r2SCAN+rVV10 gives CoTiGe2Si2 [#160] a formation energy per atom of -0.3 eV/atom.
r2SCAN meta-GGA gives SrIn2PbCl6 (strontium indium lead chloride) [#146] a hole eff. mass (directional harmonic avg.) of 2.692 mₑ.
r2SCAN meta-GGA gives Fe4Ga3 [I4/mmm] (on the lattice of Fe4Al3) a wavenumber of the lowest-lying optical phonon at the Brillouin zone centre (negative if imaginary) of 100.7 1/cm.
DFT (PBEsol) predicts that KGaH (potassium gallium hydride) [#166] has a wavenumber of the lowest-lying optical phonon at the Brillouin zone centre (negative if imaginary) of 114.2 1/cm.
HSE06 hybrid DFT predicts that SrCaAu2P2 (strontium calcium gold phosphide) [#164] (on the lattice of SrCaAg2P2) has a calculated band gap of 0.0 eV.
DFT (PBEsol) predicts that BaTiO3 [Amm2] (+2.25% shear strain between [100] and [001]) has a wavenumber of the lowest-lying optical phonon at the Brillouin zone centre (negative if imaginary) of 160.5 1/cm, an average electronic part of the relative permittivity of 5.976 and an orientationally averaged refractive index in the long-wavelength limit of 2.445. As measured, unstrained BaTiO3 (P4mm) has an electronic permittivity of 5.76 (approximate, square of visible refractive index 2.4). As measured, unstrained BaTiO3 (orthorhombic, Amm2) has a refractive index of 2.395 (at 589 nm, least principal value).
mBJ predicts that PbMoSe4 (lead molybdenum selenide) [#88] has a calculated Eg^dir of 0.634 eV.
HSE06 hybrid DFT gives HgGeS [#156] a calculated band gap of 0.0 eV.
HSE06 hybrid DFT gives Cs2Sb2OTe3 [#1] (remark: doubtful: it includes the strain energy of another functional's geometry) a formation energy per atom of -0.8 eV/atom.
MACE-MPA-0 (machine-learned potential) gives Sn4PbMgSeS5 [#6] a volume per atom of 25 Å³ per atom.
HSE06+D3(BJ) predicts that ZrHfSe2Te2 [#12] has a formation energy per atom of -1.3 eV/atom.
HSE06 hybrid DFT gives ZnGa2S2Te2 [C2] a me* of 0.26 mₑ.
r2SCAN meta-GGA predicts that the Sc-Ga-Al compound Sc2GaAl [#51] has a ρ(300 K) of 23 μΩ cm.
DFT (PBEsol) predicts that SrSiSn3 [#42] has a wavenumber of the lowest-lying optical phonon at the Brillouin zone centre (negative if imaginary) of 42.59 1/cm.
r2SCAN+D3(BJ) predicts that ZnBeGe2As4 [#82] (-0.5% uniaxial strain along [110]) has a calculated Eg^dir of 1.134 eV.
r2SCAN meta-GGA gives the Sr-Mg-Sc-Pt compound SrMgScPt2 [#119] (on the lattice of SrMgTiPt2) a wavenumber of the lowest-lying optical phonon at the Brillouin zone centre (negative if imaginary) of 93.71 1/cm.
HSE06 hybrid DFT gives LaCuO2 (lanthanum copper oxide) [#194] (+1% biaxial strain in the (0001) plane, other dimensions held) a calculated band gap of 3.9 eV.
r2SCAN+D3(BJ)-ATM predicts that ScGaAl2N4 (scandium gallium aluminum nitride) [#156] has a volume per atom of 12 Å³ per atom.
DFT (PBEsol) predicts that polar orthorhombic zirconium oxide has a calculated Eg^dir of 3.972 eV. In experiments on ZrO2 (monoclinic, P21/c), the smallest direct gap is 5.3 eV (electron energy loss spectroscopy).
r2SCAN meta-GGA gives the Zr-Nb-Cr compound ZrNbCr4 [#216] a wavenumber of the lowest-lying optical phonon at the Brillouin zone centre (negative if imaginary) of 193.3 1/cm.
DFT (PBEsol) predicts that ScTlGeI6 [P312] (remark: without LO-TO splitting) has a highest Γ-point phonon frequency of 211 1/cm.
HSE06 hybrid DFT gives Ba3Hf2O7 (barium hafnium oxide) [#139] (-1.5% biaxial strain in the (100) plane) a calculated Eg^dir of 5.242 eV.
r2SCAN+D3(BJ) predicts that HfSi4C5 [P3m1] has a wavenumber of the lowest-lying optical phonon at the Brillouin zone centre (negative if imaginary) of 32.60 1/cm, an average electronic part of the relative permittivity of 8.608 and an orientationally averaged refractive index in the long-wavelength limit of 2.934.
EAM (force field) gives TiMo2Pt [Ama2] a wavenumber of the lowest-lying optical phonon at the Brillouin zone centre (negative if imaginary) of 83.18 1/cm.